Calculated properties

Mg2TaON2 (P63/mmc) / r²SCAN / calculated least direct gap 0.45 eV
GeTe2Se2S6O18F6 (P-1) / HSE06+D3 / calculated least direct gap 2.14 eV / density 3.09 g/cm³ / energy above competing phases 23 meV/atom
BaSrHf2O6 (Pmn21) / HSE06 / calculated least direct gap 5.50 eV
CsNaY3(O2)F9 (Amm2) / HSE06 / calculated least direct gap 5.50 eV
LaGeSbO6 (P312) / HSE06 / calculated least direct gap 5.72 eV
LiGeAsO5 (P-1) / HSE06 / calculated least direct gap 5.30 eV
PtGeS (Pca21) / r2SCAN+D4 / calculated least direct gap 1.64 eV
NaCu3HfTiO6 (P6322) / r²SCAN / calculated least direct gap 1.59 eV / calculated band gap with spin-orbit coupling 1.57 eV
TlCuPSe3 (P21/c) / HSE06 / calculated least direct gap 2.12 eV / calculated band gap with spin-orbit coupling 1.97 eV
Li2Ti3Pt2AuIn3 (I-4m2) / HSEsol / calculated least direct gap 1.20 eV / calculated band gap with spin-orbit coupling 1.13 eV / density 9.89 g/cm³ / energy above competing phases 21 meV/atom
InS (R-3m) / HSE06 / calculated least direct gap 1.61 eV / calculated band gap with spin-orbit coupling 1.61 eV [experiment: InS (orthorhombic, Pnnm): smallest direct gap = 2.58 eV (single crystal, 10 K, optical absorption), band gap = 1.9 eV]
CrTiTaO6 (P42nm) / HSE06 / calculated least direct gap 3.62 eV
LiSr2InB4O10 (P21/c) / HSE06 / calculated least direct gap 5.87 eV / calculated band gap with spin-orbit coupling 5.86 eV
TiO2(B) (C2/m) / HSE06 / calculated least direct gap 4.58 eV [experiment: TiO2 (anatase, I41/amd): smallest direct gap = 3.98 eV (experiment quoted from earlier work)]
In2RhTa3O6F12 (P-3) / HSE06 / calculated least direct gap 4.35 eV / calculated band gap with spin-orbit coupling 4.29 eV
CdZnSbAs (P21/c) / HSE06 / calculated least direct gap 0.85 eV
Zn2BeTe3 (Cmc21) / HSE06 / calculated least direct gap 2.62 eV / calculated band gap with spin-orbit coupling 2.31 eV / density 5.44 g/cm³ / energy above competing phases 13 meV/atom
HgZnI4 (I41cd) / HSE06 / calculated least direct gap 2.73 eV
Bi4(O2)F10 (P-1) / HSE06 / calculated least direct gap 4.51 eV
Bi2Ti2O7 (P31) / r2SCANh / calculated least direct gap 3.75 eV / calculated band gap with spin-orbit coupling 3.59 eV / density 7.32 g/cm³ / energy above competing phases 24 meV/atom [experiment: Bi2Ti2O7 (pyrochlore, Fd-3m): band gap = 2.8 eV (approximate)]
Pb2In2S5 (C2/m) / HSE06 / calculated least direct gap 1.87 eV
wurtzite MgTe / r²SCAN / calculated least direct gap 3.16 eV [experiment: band gap = 3.49 eV (β, wurtzite, direct)]
CsBaAsSe4 (Pnma) / HSE06 / calculated least direct gap 1.89 eV
BaLaSbSe (R3m) / HSE06 / calculated least direct gap 1.17 eV / density 5.51 g/cm³ / energy above competing phases 85 meV/atom
BiAsTe2S (R3m) / HSE06 / calculated least direct gap 0.94 eV
LiAlSiS4 (Pnma) / HSE06 / calculated least direct gap 3.01 eV
Rb3LiBr4 (P4/nmm) / HSE06 / calculated least direct gap 5.34 eV
Mg2Zn5Al2O14H14Br4Cl2F4 (P1) / HSE06 / calculated least direct gap 3.33 eV / calculated band gap with spin-orbit coupling 3.25 eV
AgCuSb2S4 (P21/m) / HSE06 / calculated least direct gap 1.61 eV
ZnGaPS (P3m1) / HSE06 / calculated least direct gap 1.90 eV / calculated band gap with spin-orbit coupling 1.87 eV
NaLaMn2As2O (P4/nmm) / HSE06 / calculated least direct gap 1.73 eV
Zr2TiN4 (P21/c) / r²SCAN / calculated least direct gap 1.63 eV